Computed values

Ag3Ge in Pmmn
functional: vdW-DF
remark: doubtful: it includes the strain energy of another functional's geometry
formation energy from the elements: 0.17 eV atom⁻¹

Cd2FeHgTe4 in Pmm2
functional: MACE-MPA-0 (machine-learned potential)
V/N: 34.5 Å³ per atom

chalcopyrite AgAlS2 in I-42d, +1.5% shear strain between [110] and [001]
functional: evGW0@r²SCAN
calculated direct band gap: 3.422 eV
measured: unstrained AgAlS2 (chalcopyrite, I-42d): band gap = 3.13 eV

Sc6TeSe in Amm2, +3% biaxial strain in the (001) plane, other dimensions held
functional: HISS+SOC
calculated band gap: 0.00 eV

Ti3Au2In in P4/mmm, at 8 GPa
functional: r²SCAN-L
remark: doubtful
max. atomic spin moment ms: 0.655 Bohr magnetons

Ca2Pd6B in Fm-3m
functional: PET-MAD-S 1.6 (machine-learned potential)
V/N: 16.1 Å³ per atom

MoAsP in Pca2_1, +1% biaxial strain in the (001) plane
functional: r2SCAN
lattice parameter a: 11.58 angstrom
unit cell dimension b: 6.545 angstrom
cell parameter along the c axis: 5.110 angstrom
crystallographic density Dx: 6.925 g/cm^3
average distance from each atom to its closest neighbor: 2.352 angstrom
shortest P nearest-neighbour distance: 2.194 angstrom

Cd5Se4Te in R3m, +1% biaxial strain in the (11-20) plane
functional: HSE06
calculated band gap: 0.79 eV
measured: CdSe0.8Te0.2 (alloy, P63mc): band gap = 1.56 eV (film, optical absorption)

UPd2Al3 in P6/mmm
functional: HSE06
remark: not the ground state
magnetic moment: 0.45 Bohr magnetons per atom

Mg3Nb6O11 in P-3m1, -2.25% biaxial strain in the (0001) plane, other dimensions held
functional: MGGAC
calculated band gap: 0.51 eV

MnBGe in P2_1/m
functional: HISS
V/N: 10.4 Å³ per atom

TiCo in Pm-3m
functional: PBEsol
remark: not the ground state
magnetic moment: 0.37 Bohr magnetons per atom